DFT results

[DFT-r2SCAN] ordered Ga₀.₂₅Al₀.₇₅N [Pm, No. 6], Pm order with 42% unlike pairs: volume = 10.6 Å³ per atom
[MACE-MPA-0 (machine-learned potential)] CuAlCr₂S₆ [R3, No. 146]: volume = 17.6 Å³ per atom
[DFT (LDA)] ordered Cd₀.₅Zn₀.₅Se [P3m1, No. 156]: volume = 24.8 Å³ per atom
[PET-MAD-S 1.6 (machine-learned potential)] BaHg₂Si₂Se₇ [Pc, No. 7]: volume = 30.7 Å³ per atom
[DFT-r2SCAN] AlGa₃N₂AsP [Cm, No. 8]: volume = 15.6 Å³ per atom
[EAM (force field)] FeCoNi2 [Pmma], +0.8% biaxial strain in the (001) plane: volume = 11.3 Å³ per atom
[CHGNet 0.3.0 (machine-learned potential)] TaVCo4 [F-43m], -2.4% uniaxial strain along [001]: volume = 12.0 Å³ per atom
[DFT-r2SCAN] stannite Cu₂HgSiTe₄: volume = 28.0 Å³ per atom
[optB88-vdW] Ga₄PAsSb₂ [Cm, No. 8], -1.6% biaxial strain in the (001) plane: volume = 25.8 Å³ per atom
[PET-OMat-S (machine-learned potential)] Fe3CoPtNi [P3m1], -1.5% biaxial strain in the (0001) plane: volume = 12.0 Å³ per atom
[rigid-ion Morse (force field)] ordered Ge₀.₅Si₀.₅O₂ [I4₁md, No. 109], +1% biaxial strain in the (001) plane: volume = 9.0 Å³ per atom
[DFT-r2SCAN] rutile NbO2 [P42/mnm]: volume = 11.8 Å³ per atom; vs measured: NbO2 (I41/a): volume = 11.72 Å³/atom (diffraction)